DFT results

compound & symmetry & functional & result & measured \\
\hline
Sc$_2$MoO$_6$ & P4$_2$/mnm & Boltzmann equation in the hybrid HSE06 & share of the lattice thermal conductivity that is tunnelling between modes at 300 K by the Boltzmann equation in HSE06 17.52 %; ratio of the best direction's lattice thermal conductivity to the worst's at 300 K by the Boltzmann equation in HSE06 1.01; lattice thermal conductivity in HSE06 at 300 K in the worst direction 5.05 W/(m K); mean width of the phonons, as a share of their frequency, at 300 K by the Boltzmann equation in HSE06 5.50 %; mean lattice thermal conductivity at 300 K by the Boltzmann equation in HSE06 5.07 W/(m K) & - \\
Sr4SbAsO & I4mm & Boltzmann equation in the hybrid HSE06 & share of the lattice thermal conductivity that is tunnelling between modes at 300 K by the Boltzmann equation in HSE06 6.58 %; ratio of the lattice thermal conductivity in HSE06 at 300 K in the best direction to that in the worst 1.48; lattice thermal conductivity in HSE06 at 300 K in the worst direction 1.42 W/(m K); mean width of the phonons, as a share of their frequency, in HSE06 at 300 K 3.1 %; mean lattice thermal conductivity at 300 K by the Boltzmann equation in HSE06 1.88 W/(m K) & - \\
orthorhombic perovskite NdGaO$_3$ & - & Boltzmann equation in the hybrid HSE06 & share of the lattice thermal conductivity that is tunnelling between modes at 300 K by the Boltzmann equation in HSE06 8.72 %; ratio of the best direction's lattice thermal conductivity to the worst's at 300 K by the Boltzmann equation in HSE06 1.32; lattice thermal conductivity in its worst direction at 300 K by the Boltzmann equation in HSE06 5.21 W/(m K); mean width of the phonons, as a share of their frequency, at 300 K by the Boltzmann equation in HSE06 2.56 %; mean lattice thermal conductivity in HSE06 at 300 K 6.29 W/(m K) & thermal conductivity 6.8 W/(m K) (295 K, dc heated bar) \\
PbIn$_2$O$_5$ & Cmcm & Boltzmann equation in the hybrid HSE06 & share of the lattice thermal conductivity that is tunnelling between modes at 300 K by the Boltzmann equation in HSE06 6.29 %; ratio of the best direction's lattice thermal conductivity to the worst's at 300 K by the Boltzmann equation in HSE06 1.33; lattice thermal conductivity in its worst direction at 300 K by the Boltzmann equation in HSE06 4.81 W/(m K); mean width of the phonons, as a share of their frequency, at 300 K by the Boltzmann equation in HSE06 3.32 %; mean lattice thermal conductivity in HSE06 at 300 K 5.82 W/(m K) & - \\
MnGa2O4 & Fd-3m & Boltzmann equation in the hybrid HSE06 & share of the lattice thermal conductivity that is tunnelling between modes at 300 K by the Boltzmann equation in HSE06 3.69 %; mean width of the phonons, as a share of their frequency, at 300 K by the Boltzmann equation in HSE06 1.88 % & - \\
BaGeLi$_2$Te$_4$ & I$\bar{4}$2m & Boltzmann equation in the hybrid HSE06 & share of the lattice thermal conductivity that is tunnelling between modes at 300 K by the Boltzmann equation in HSE06 5.16 %; ratio of the best direction's lattice thermal conductivity to the worst's at 300 K by the Boltzmann equation in HSE06 1.37; lattice thermal conductivity in its worst direction at 300 K by the Boltzmann equation in HSE06 1.23 W/(m K); mean width of the phonons, as a share of their frequency, at 300 K by the Boltzmann equation in HSE06 2.88 %; mean lattice thermal conductivity in HSE06 at 300 K 1.53 W/(m K) & - \\
CaO & - & Boltzmann equation in the hybrid HSE06 & share of the lattice thermal conductivity that is tunnelling between modes at 300 K by the Boltzmann equation in HSE06 0.61 %; ratio of the best direction's lattice thermal conductivity to the worst's at 300 K by the Boltzmann equation in HSE06 1.00; lattice thermal conductivity in its worst direction at 300 K by the Boltzmann equation in HSE06 25.48 W/(m K); mean width of the phonons, as a share of their frequency, in HSE06 at 300 K 1.6 %; mean lattice thermal conductivity in HSE06 at 300 K 25.48 W/(m K) & thermal conductivity 14 W/(m K) (ceramic, pore-free) \\
Li3LuO3 & R-3 & Boltzmann equation in the hybrid HSE06 & share of the lattice thermal conductivity that is tunnelling between modes at 300 K by the Boltzmann equation in HSE06 13.00 %; ratio of the best direction's lattice thermal conductivity to the worst's at 300 K by the Boltzmann equation in HSE06 1.18; lattice thermal conductivity in its worst direction at 300 K by the Boltzmann equation in HSE06 3.57 W/(m K); mean width of the phonons, as a share of their frequency, at 300 K by the Boltzmann equation in HSE06 4.30 %; mean lattice thermal conductivity in HSE06 at 300 K 4 W/(m K) & - \\
Gd$_3$YO$_6$ & R$\bar{3}$ & Boltzmann equation in the hybrid HSE06 & share of the lattice thermal conductivity that is tunnelling between modes at 300 K by the Boltzmann equation in HSE06 4.10 %; mean width of the phonons, as a share of their frequency, at 300 K by the Boltzmann equation in HSE06 1.83 % & - \\
MgAl10O16 & R3m & Boltzmann equation in the hybrid HSE06 & share of the lattice thermal conductivity that is tunnelling between modes at 300 K by the Boltzmann equation in HSE06 6.19 %; ratio of the best direction's lattice thermal conductivity to the worst's at 300 K by the Boltzmann equation in HSE06 1.04; lattice thermal conductivity in its worst direction at 300 K by the Boltzmann equation in HSE06 24.74 W/(m K); mean width of the phonons, as a share of their frequency, at 300 K by the Boltzmann equation in HSE06 0.83 %; mean lattice thermal conductivity in HSE06 at 300 K 25.4 W/(m K) & - \\
Ca$_4$CdS$_5$ & R3m & Boltzmann equation in the hybrid HSE06 & share of the lattice thermal conductivity that is tunnelling between modes at 300 K by the Boltzmann equation in HSE06 2.96 %; ratio of the best direction's lattice thermal conductivity to the worst's at 300 K by the Boltzmann equation in HSE06 2.78; lattice thermal conductivity in its worst direction at 300 K by the Boltzmann equation in HSE06 2.81 W/(m K); mean width of the phonons, as a share of their frequency, at 300 K by the Boltzmann equation in HSE06 1.66 %; mean lattice thermal conductivity at 300 K by the Boltzmann equation in HSE06 6.16 W/(m K); mean lattice thermal conductivity in HSE06 at 300 K in grains of 20 nm 3.1 W/(m K) & - \\
Ho$_2$O$_2$(SO$_4$) & C2/c & Boltzmann equation in the hybrid HSE06 & share of the lattice thermal conductivity that is tunnelling between modes at 300 K by the Boltzmann equation in HSE06 10.19 %; ratio of the best direction's lattice thermal conductivity to the worst's at 300 K by the Boltzmann equation in HSE06 2.44; lattice thermal conductivity in its worst direction at 300 K by the Boltzmann equation in HSE06 1.77 W/(m K); mean width of the phonons, as a share of their frequency, at 300 K by the Boltzmann equation in HSE06 2.07 %; mean lattice thermal conductivity in HSE06 at 300 K 3.26 W/(m K) & - \\
HfSnO$_4$ & Cmmm & Boltzmann equation in the hybrid HSE06 & share of the lattice thermal conductivity that is tunnelling between modes at 300 K by the Boltzmann equation in HSE06 1.08 %; ratio of the best direction's lattice thermal conductivity to the worst's at 300 K by the Boltzmann equation in HSE06 1.87; lattice thermal conductivity in its worst direction at 300 K by the Boltzmann equation in HSE06 25.51 W/(m K); mean width of the phonons, as a share of their frequency, at 300 K by the Boltzmann equation in HSE06 1.03 %; mean lattice thermal conductivity in HSE06 at 300 K 33.8 W/(m K) & - \\
Sc$_6$WO$_{12}$ & R$\bar{3}$ & Boltzmann equation in the hybrid HSE06 & share of the lattice thermal conductivity that is tunnelling between modes at 300 K by the Boltzmann equation in HSE06 14.49 %; ratio of the best direction's lattice thermal conductivity to the worst's at 300 K by the Boltzmann equation in HSE06 1.29; lattice thermal conductivity in its worst direction at 300 K by the Boltzmann equation in HSE06 5.23 W/(m K); mean width of the phonons, as a share of their frequency, in HSE06 at 300 K 2.8 %; mean lattice thermal conductivity in HSE06 at 300 K 5.73 W/(m K) & - \\
CaTi$_2$SnO$_6$ & Amm2 & Boltzmann equation in the hybrid HSE06 & share of the lattice thermal conductivity that is tunnelling between modes at 300 K by the Boltzmann equation in HSE06 10.25 %; ratio of the best direction's lattice thermal conductivity to the worst's at 300 K by the Boltzmann equation in HSE06 2.14; lattice thermal conductivity in its worst direction at 300 K by the Boltzmann equation in HSE06 2.97 W/(m K); mean width of the phonons, as a share of their frequency, at 300 K by the Boltzmann equation in HSE06 2.63 %; mean lattice thermal conductivity in HSE06 at 300 K 4.85 W/(m K) & - \\
CaGe$_4$O$_9$ & C2 & Boltzmann equation in the hybrid HSE06 & share of the lattice thermal conductivity that is tunnelling between modes at 300 K by the Boltzmann equation in HSE06 8.73 %; ratio of the best direction's lattice thermal conductivity to the worst's at 300 K by the Boltzmann equation in HSE06 2.47; lattice thermal conductivity in its worst direction at 300 K by the Boltzmann equation in HSE06 3.13 W/(m K); mean width of the phonons, as a share of their frequency, at 300 K by the Boltzmann equation in HSE06 1.87 %; mean lattice thermal conductivity in HSE06 at 300 K 4.73 W/(m K) & - \\
beta-Y2Si2O7 & C2/m & Boltzmann equation in the hybrid HSE06 & share of the lattice thermal conductivity that is tunnelling between modes at 300 K by the Boltzmann equation in HSE06 3.04 %; ratio of the lattice thermal conductivity in HSE06 at 300 K in the best direction to that in the worst 1.57; lattice thermal conductivity in HSE06 at 300 K in the worst direction 7.36 W/(m K); mean width of the phonons, as a share of their frequency, in HSE06 at 300 K 1.6 %; mean lattice thermal conductivity at 300 K by the Boltzmann equation in HSE06 9.36 W/(m K) & thermal conductivity 6.3 W/(m K) (polycrystal, 295 K, steady-state thermoreflectance) \\
SrFeN$_2$ & P$\bar{1}$ & Boltzmann equation in the hybrid HSE06 & share of the lattice thermal conductivity that is tunnelling between modes at 300 K by the Boltzmann equation in HSE06 11.32 %; mean width of the phonons, as a share of their frequency, at 300 K by the Boltzmann equation in HSE06 2.96 % & - \\
BiGaO$_3$ & Pcca & Boltzmann equation in the hybrid HSE06 & share of the lattice thermal conductivity that is tunnelling between modes at 300 K by the Boltzmann equation in HSE06 15.90 %; ratio of the best direction's lattice thermal conductivity to the worst's at 300 K by the Boltzmann equation in HSE06 2.60; lattice thermal conductivity in its worst direction at 300 K by the Boltzmann equation in HSE06 1.66 W/(m K); mean width of the phonons, as a share of their frequency, at 300 K by the Boltzmann equation in HSE06 2.72 %; mean lattice thermal conductivity in HSE06 at 300 K 2.92 W/(m K) & - \\
LiTlSnO$_4$ & Pmc2$_1$ & Boltzmann equation in the hybrid HSE06 & share of the lattice thermal conductivity that is tunnelling between modes at 300 K by the Boltzmann equation in HSE06 6.96 %; ratio of the lattice thermal conductivity in HSE06 at 300 K in the best direction to that in the worst 2.2; lattice thermal conductivity in HSE06 at 300 K in the worst direction 3.55 W/(m K); mean width of the phonons, as a share of their frequency, in HSE06 at 300 K 3.3 %; mean lattice thermal conductivity at 300 K by the Boltzmann equation in HSE06 4.97 W/(m K) & - \\
Tm2Te3 & Fddd & Boltzmann equation in the hybrid HSE06 & share of the lattice thermal conductivity that is tunnelling between modes at 300 K by the Boltzmann equation in HSE06 7.05 %; ratio of the best direction's lattice thermal conductivity to the worst's at 300 K by the Boltzmann equation in HSE06 1.13; lattice thermal conductivity in HSE06 at 300 K in the worst direction 2.04 W/(m K); mean width of the phonons, as a share of their frequency, at 300 K by the Boltzmann equation in HSE06 1.25 %; mean lattice thermal conductivity at 300 K by the Boltzmann equation in HSE06 2.15 W/(m K) & - \\
AgIn3Sb2Te2 & P-4m2 & Boltzmann equation in the hybrid HSE06 & share of the lattice thermal conductivity that is tunnelling between modes at 300 K by the Boltzmann equation in HSE06 2.09 %; mean width of the phonons, as a share of their frequency, in HSE06 at 300 K 2.5 % & - \\
La2OS2 & P21/c & Boltzmann equation in the hybrid HSE06 & share of the lattice thermal conductivity that is tunnelling between modes at 300 K by the Boltzmann equation in HSE06 7.66 %; ratio of the best direction's lattice thermal conductivity to the worst's at 300 K by the Boltzmann equation in HSE06 1.30; lattice thermal conductivity in its worst direction at 300 K by the Boltzmann equation in HSE06 2.73 W/(m K); mean width of the phonons, as a share of their frequency, at 300 K by the Boltzmann equation in HSE06 2.02 %; mean lattice thermal conductivity in HSE06 at 300 K 3.19 W/(m K) & - \\
Ba$_4$MgSi$_2$N$_6$ & Fddd & Boltzmann equation in the hybrid HSE06 & share of the lattice thermal conductivity that is tunnelling between modes at 300 K by the Boltzmann equation in HSE06 12.06 %; ratio of the best direction's lattice thermal conductivity to the worst's at 300 K by the Boltzmann equation in HSE06 3.97; lattice thermal conductivity in its worst direction at 300 K by the Boltzmann equation in HSE06 1.26 W/(m K); mean width of the phonons, as a share of their frequency, at 300 K by the Boltzmann equation in HSE06 2.55 %; mean lattice thermal conductivity in HSE06 at 300 K 2.69 W/(m K) & - \\